First-principles data

Formula  Symmetry  Case  Functional  Remark  Result  observed
ordered Ga0.5Al0.5As  P3m1  -  DFT-LDA  -  calculated minimum direct band gap 0.445 eV  -
Mo2W2Ta  C2/m  (001) biaxial strain, ε∥ = +1.6%, ε⊥ = 0  PET-OMat-S (machine-learned potential)  -  energy relative to the unstrained structure 14.40 meV/atom; average in-plane normal stress (+ tensile, − compressive) 8.516 GPa  -
Sc2CO  R-3m  -  DFT (PBEsol)  -  ρ_calc 4.195 g/cm³; mean distance to the closest neighbouring atom 2.255 Å; lattice parameter along the a axis 3.207 Å; lattice parameter c 15.72 Å; average distance from the Sc site to its 6 nearest neighbors 2.269 Å  -
ReSeTe  -  sheet  DFT (r2SCAN)  -  near-Fermi-level density of states (DOS, window half-width ≈ 0.2 eV) 0.287 states/eV per atom  -
W  -  -  r2SCAN+rVV10  -  atomic volume 15.8 Å^3/atom  volume 15.85 Å³/atom (diffraction)
NbP  I4_1md  -  DFT (PBEsol)  -  isotropic shear modulus μ (Hill approximation) 110.6 GPa; polycrystalline Young's modulus (Hill) 280.6 GPa; c11 347.5 GPa; c12 173.7 GPa; c13 130.7 GPa; c33 278.1 GPa  C11 350 GPa (tetragonal non-centrosymmetric, single crystal, 77 K, ultrasound pulse-echo), C33 280 GPa (tetragonal, 1.8 K, ultrasound pulse-echo with density)
c-BN  -  at a pressure of 1.5 GPa  DFT (PBEsol)  -  atomic volume 5.8 Å^3/atom  BN (F-43m) at ambient pressure: volume 5.91 Å³/atom (diffraction)
MgKSb  P4/nmm  (001) biaxial strain, ε∥ = -4.5%, ε⊥ = 0  PW91  doubtful: the result may have an error that comes from the set-up or the analysis  effective mass of electrons 0.32 m0  -
Bi3Sb3SeS2Te6  -  sheet, -1.6% equibiaxial in-plane strain  PET-OMAD-S+D3(BJ) (machine-learned potential)  -  energy relative to the unstrained structure 3.015 meV/atom; mean in-plane 2D stress (positive = tensile) -1.035 N/m  -
Al2Ba3Si2  Immm  (100) in-plane biaxial strain of +3%  DFT-LDA  -  calculated energy band gap 0.00 eV  -
Sn2SrPbO6  P4/mmm  -  MACE-MPA-0 (machine-learned potential)  without LO-TO splitting  highest optical phonon frequency at Γ 705 cm-1  -
cubic Laves phase Pd2Ca  -  -  PET-MAD-S 1.6 (machine-learned potential)  -  ΔHf -0.71 eV per atom  -
AlC  P63/mmc  -  vdW-DF2  without LO-TO splitting  highest optical phonon frequency at Γ 635 cm-1  -
InCuPd  P3m1  -  DFT (PBEsol)  -  atomic volume 15.5 Å^3/atom  -
Sn2Cu3Ni3  Pmm2  at a pressure of 4 GPa  SCAN  -  calculated energy band gap 0.00 eV  -
NbInC2  P6_3mc  -  PET-OMat-S+D3(BJ) (machine-learned potential)  without LO-TO splitting  highest optical phonon frequency at Γ 824 cm-1  -